With r2SCAN, we obtain for Pt2CuSn (I4/mmm) a ΔEf of -0.4 eV/atom. With r2SCAN, we obtain for europium nickel nitride (EuNiN) (Pnma) a ΔEf of -0.8 eV/atom. Calculations on LaBN2 (P-1) with r2SCAN yield a ΔEf of -1.6 eV/atom. Calculations on barium strontium indium oxide (Ba2SrIn2O6) (I4/mmm) with r2SCAN yield a ΔEf of -2.5 eV/atom. In experiments on ZnO2 (Pa-3), the formation enthalpy is -300 kJ/mol. With r2SCANh, we obtain for cubic ZnO2 a ΔEf of -0.9 eV/atom. Measurements on Pt3Ga (Pm-3m) find a formation enthalpy of -165 kJ/mol (powder, direct synthesis calorimetry at 1373 K). With r2SCAN, we obtain for Pt3Ga intermetallic (P4/mbm) a ΔEf of -0.5 eV/atom. Calculations on Ag2SnSe2S (Cmc2_1) with r2SCAN+rVV10 yield a ΔEf of -0.3 eV/atom. With r2SCAN+rVV10, we obtain for magnesium tin fluoride (MgSnF6) (R-3) a ΔEf of -3.2 eV/atom. With r2SCAN, we obtain for sodium copper selenide (NaCuSe2) (P2_1/c) a ΔEf of -0.5 eV/atom. Calculations on SrCu3Ga2 intermetallic (Cmcm) with r2SCAN yield a ΔEf of -0.3 eV/atom. Calculations on Zr6ON2 (Pnnm) with r2SCAN+rVV10 yield a ΔEf of -1.6 eV/atom. Calculations on PdSbSe (P2_13) with r2SCAN+rVV10 yield a ΔEf of -0.5 eV/atom. With r2SCAN, we obtain for Mg3Al2Ge3 (Pnma) a ΔEf of -0.1 eV/atom. Calculations on Ru5Pt (Cmmm) with r2SCAN yield a ΔEf of 0.1 eV/atom. In experiments on ZrSiO4 (I41/amd), the formation enthalpy is -2033.4 kJ/mol, or -3.5125 eV/atom (zircon, 298 K). With HSE06, we obtain for zircon (ZrSiO4) a ΔEf of -3.3 eV/atom. With r2SCAN, we obtain for LaPdCuSi2 (I-4m2) a ΔEf of -0.8 eV/atom. With HSE06, we obtain for SrCu2GeSe4 (Ama2) a ΔEf of -0.8 eV/atom. Calculations on Ca35PtN12Te18 (P1) with r2SCAN+rVV10 yield a ΔEf of -1.5 eV/atom. Calculations on lanthanum nickel oxide (La2NiO4) (Cmce) with HSE06 yield a ΔEf of -2.9 eV/atom. With r2SCAN, we obtain for Cr2Nb3O12 (P21212) a ΔEf of -2.3 eV/atom. With HSE06, we obtain for terbium titanium tantalum oxide (TbTiTaO6) (Pna2_1) a ΔEf of -3.3 eV/atom. Calculations on ordered Cd0.5Zn0.5SnAs2 (I-4) with r2SCAN+rVV10 yield a ΔEf of -0.2 eV/atom. Calculations on lanthanum magnesium tin oxide (La2MgSnO6) (P2_1/c) with r2SCAN yield a ΔEf of -3.1 eV/atom. Calculations on Ag2TiTeO6 (R3) with r2SCAN+rVV10 yield a ΔEf of -1.5 eV/atom.